DFT results

We ran DFT-r2SCAN on YSc₇Hf₁₆N₁₆ (yttrium scandium hafnium nitride) [Fmmm, No. 69] (no spin) and found that its formation energy per atom is -1.58 eV/atom.
When SrCa₂₆O₅₄ [I4/mmm, No. 139] is calculated with DFT-HSE06, the theoretical energy gap including spin-orbit interaction is 5.01 eV.
When a (0 0 1) slab of KAlSb₄ (potassium aluminum antimonide) [Pnma, No. 62] is calculated with r²SCAN+rVV10, the surface energy σ is 0.56 J m⁻².
We ran RPBE on a (101̄0) slab of Y-Ni-Sn compound YNi₃Sn₂ [P6̄2m, No. 189] and found that its H adsorption energy (RPBE) is -0.45 eV, its S adsorption energy (RPBE) is -1.87 eV and its ΔE_H* − ΔE_S* (RPBE) is 1.42 eV.
When a neutral oxygen vacancy defect (VO) in ZnCo₃Fe₈O₁₆ (zinc cobalt iron oxide) [P4̄m2, No. 115] (O-rich) is calculated with r²SCAN+U, the formation energy is 4.50 eV.
We ran DFT-r2SCAN on LaNi₂Ge₃ (lanthanum nickel germanide) [I4/mmm, No. 139] and found that its formation energy per atom is -0.56 eV/atom.
We ran DFT-r2SCAN on tetragonal WO₃ [P4/nmm, No. 129] and found that its net spin moment is 0.00 μB per atom.
We ran DFT-HSE06 on CaCd₃S₄ (calcium cadmium sulfide) [P4̄3m, No. 215] and found that its theoretical min. direct gap is 2.73 eV and its theoretical energy gap including spin-orbit interaction is 2.70 eV.
When SrAg2SnS4 [I222] is calculated with r²SCAN+rVV10, the density ρ is 4.87 g/cm3, the formation energy with respect to competing phases is 2 meV atom⁻¹ and the energy of cohesion is 3.88 eV/atom.
When TlCl (thallium chloride) [Cmcm, No. 63] is calculated with optB86b-vdW, the net spin moment is 0.00 μB per atom.
When NaYTe4 [P4/nbm] is calculated with DFT-r2SCAN, the V/N is 31.3 Å³/atom.
When a hydrogen interstitial (Hᵢ) in Bi₂O₆S [C2/c, No. 15] is calculated with r²SCAN, against HSE06's band edges, the donor CTL below the CB minimum is 0.84 eV, the depth of the deepest CTL from the closest band edge is 0.84 eV, the acceptor level above the VBM is 3.19 eV and the formation energy of interstitial H⁺ with the Fermi level at the valence band maximum is -1.37 eV.
We ran DFT-r2SCAN on CrFeSr₂AsO₃ [P4/nmm, No. 129] and found that its net spin moment is 0.00 μB per atom.
When a (1 1 1) slab of CuPt₅Se₈ (copper platinum selenide) [F4̄3m, No. 216] (another cut) is calculated with DFT-r2SCAN, the surface energy σ is 0.57 J m⁻².
We ran the study of adsorption in the RPA (on RPBE's orbitals and r²SCAN+rVV10's structures) on the (110) surface of AgAlTe2 [I-42d] (sites: 1) and found that its ΔE_ads of CO at the RPA level is -0.24 eV.
We ran DFT-PBEsol on Ho5Tl4 [P63/mcm] and found that its formation energy per atom is -0.41 eV/atom.
When the (001) surface of CsPI3 [P21/c] is calculated with r²SCAN+rVV10, the ionization potential (IP) is 5.59 eV.
We ran DFT-r2SCAN on Mo₉NiSi₆ (molybdenum nickel silicide) [I4̄2m, No. 121] and found that its mean E_vac for a set of vacancies is 0.79 eV.
We ran an estimate of Ce³⁺'s light (r²SCAN+U ΔSCF and a learned potential's force constants, scaled to measurement) on BaGe(PO4)2 [P-3] and found that its estimated Ce³⁺ 5d→4f emission energy is 4.14 eV.
We ran DFT-r2SCAN on V₅Ru₆Ge (vanadium ruthenium germanide) [P2/m, No. 10] and found that its density ρ is 9.63 g/cm3, its formation energy with respect to competing phases is 2 meV atom⁻¹, its energy of cohesion is 5.78 eV/atom and its electronic density of states at the Fermi level N(EF) is 0.50 per eV per atom.
We ran DFT-r2SCAN on HfTa₆₃N₆₄ (hafnium tantalum nitride) [Fm3̄m, No. 225] and found that its V/N is 10.8 Å³/atom.
When cubic perovskite BaNbO3 [Pm-3m] is calculated with RPA on RPBE's orbitals, for r²SCAN+rVV10's lowest face, the RPA surface energy is 1.38 J m⁻².
When Pm₂Ga₂Se (promethium gallium selenide) [R3̄m, No. 166] is calculated with HSE06+D3 (remark: 4f moments left out), the net spin moment is 0.00 μB per atom.
When the Ir-Pt compound Ir₇Pt [Fm3̄m, No. 225] is calculated with DFT-r2SCAN, the V/N is 14.3 Å³/atom.